First-principles data

Task: estimate the PBEsol result for Ru substituting for Zr in orthorhombic CaZrO3 (space group Pnma) (1 in 8) (remark: doubtful).
Answer: computed largest gap near E$_{F}$ 1.304 eV

Q: What does HSEsol give for a (100)-oriented Zr$_{4}$Ru surface (space group I4/m, #87) (11.7 Å slab)?
A: The D(E) averaged from about 0.2 eV below to about 0.2 eV above E$_{F}$ is 0.840 states/eV per atom.

Task: estimate the r2SCAN result for a neutral Rh-on-Ge antisite in RhAl6Ge2 (space group P31m) (54-atom cell, from the pure elements).
Answer: energy of formation -2.50 eV

Task: estimate the HSE06 result for a thin film exposing the (101) face of ScAgAs$_{2}$ (around 11 Å in thickness, indices relative to the ordered structure's axes, outermost Ag exchanged for Cd).
Answer: computed band gap 0.00 eV

Q: What does r2SCAN give for a (101)-oriented Ni$_{4}$CuAl$_{5}$ surface (space group P4/mmm, #123) (8.5 Å slab)?
A: The specific surface energy is 2.35 J/m².

Task: estimate the r2SCAN+SOC result for the (100) surface of Nb2W6Mo3 (space group C2/m) (14.2 Å film).
Answer: E$_{vac}$ − E$_{F}$ 4.24 eV

Q: What does PBEsol give for neutral Cu on the Al site (Cu$_\text{Al}$) in Ti$_{2}$Ir$_{2}$CoCuAl$_{2}$ (space group P$\bar{4}$m2, #115) (32-atom supercell, referenced to the pure elements)?
A: The energy of formation is 1.50 eV.

Task: estimate the PBEsol result for Se incorporated on the P sublattice (Se$_\text{P}$) in ordered Ga$_{0.25}$Al$_{0.75}$P$_{0.25}$Sb$_{0.75}$ (space group Amm2, #38) (25% Se-doped).
Answer: computed HOMO-LUMO energy gap ΔE$_{HL}$ 0.000 eV

Q: What does HSE06 give for ordered InP$_{0.6}$As$_{0.4}$ (space group C2, #5)?
A: The computed band gap is 0.96 eV.
When InP0.6As0.4 (alloy, F-43m) is measured, the band gap is 0.93 eV (film, 4 K, photoluminescence).

Q: What does r2SCAN+D3(BJ) give for a (001)-oriented NbVB surface (space group I4/mmm, #139) (19.5 Å slab)?
A: The specific surface energy is 3.75 J/m².

Q: What does r2SCAN give for Mn incorporated on the Ni sublattice (Mn$_\text{Ni}$) (site 1 of 5) in TaNi$_{14}$Ga (space group P4/mmm, #123) (1 in every 28 substituted)?
A: The substitution energy E$_{sub}$ is -1.02 eV.

Task: estimate the HISS result for 4Hb-TaS2 (space group P63/mmc).
Answer: D(E) averaged from about 0.4 eV below to about 0.4 eV above E$_{F}$ 0.422 states/eV per atom

Q: What does r2SCAN+SOC give for Cl substituting for S (4-fold site) in Ir3S8 (space group R-3) (1 in 24)?
A: The D(E) averaged from about 0.4 eV below to about 0.4 eV above E$_{F}$ is 0.144 states/eV per atom.

Task: estimate the PET-OMat-S (machine-learned potential) result for a (101)-oriented Hf$_{4}$CuZn surface (space group P4/mcc, #124) (3.9 Å slab).
Answer: specific surface energy 1.66 J/m²

Q: What does r2SCAN+D3(BJ) give for Sb incorporated on the S sublattice (Sb$_\text{S}$) (site 2 of 3) in Hf$_{3}$Sn$_{2}$S$_{3}$Se$_{7}$ (space group P3m1, #156) (1 in every 9 substituted)?
A: The substitution energy E$_{sub}$ is 3.58 eV.

Q: What does HSE06 give for neutral Cu on the Ca site (Cu$_\text{Ca}$) in Ca$_{2}$Cu$_{3}$NiAs$_{4}$ (space group P$\bar{4}$m2, #115) (30-atom supercell)?
A: The D(E) averaged from about 0.4 eV below to about 0.4 eV above E$_{F}$ is 0.305 states/eV per atom.

Q: What does PET-OMAD-S (machine-learned potential) give for ZrCuGa (space group F$\bar{4}$3m, #216)?
A: The min. optical phonon freq. at Γ (imag. as negative) is 190.7 cm^-1.

Task: estimate the HSE06 result for a neutral missing As atom (v$_\text{As}$) (site 4 of 4) in InGa$_{4}$NAs$_{4}$ (space group Cm, #8) (30-atom supercell, referenced to the pure elements) (remark: doubtful: it includes the strain energy of another functional's geometry).
Answer: energy of formation 2.77 eV

Task: estimate the HISS result for RbSrCl₃ (001) (space group Pnma) (15.2 Å film).
Answer: computed direct gap E$_{g}$,dir 6.649 eV

Q: What does r2SCAN give for a (110)-oriented FePtCu$_{2}$ surface (space group P4mm, #99) (7.6 Å slab)?
A: The computed band gap is 0.00 eV.

Task: estimate the LDA result for Se incorporated on the S sublattice (Se$_\text{S}$) in plutonium monosulphide (PuS) (space group Fm$\bar{3}$m, #225) (1 in every 16 substituted) (remark: doubtful: it includes the strain energy of another functional's geometry).
Answer: substitution energy E$_{sub}$ 0.93 eV

Q: What does HSE12 give for a (100)-oriented ordered PbSe$_{0.5}$Te$_{0.5}$ surface (space group Pmmn, #59) (13.3 Å slab)?
A: The EA is 3.68 eV.

Task: estimate the HSE06 result for P substituting for N (site 1 of 6) in Hf3Zr2TaN6 (space group P3m1) (4.17% P).
Answer: D(E) averaged from about 0.4 eV below to about 0.4 eV above E$_{F}$ 0.228 states/eV per atom

Task: estimate the PET-OMat-S (machine-learned potential) result for MoGeSi (space group P4/nmm, #129).
Answer: elastic stiffness coefficient c$_{44}$ 108.5 GPa, Hill-averaged Poisson ratio 0.226, speed of sound (longitudinal, polycrystalline) 6.521 km s⁻¹, aggregate shear-wave velocity V$_{S}$ 3.878 km s⁻¹ and Debye temperature from elastic constants 515.8 K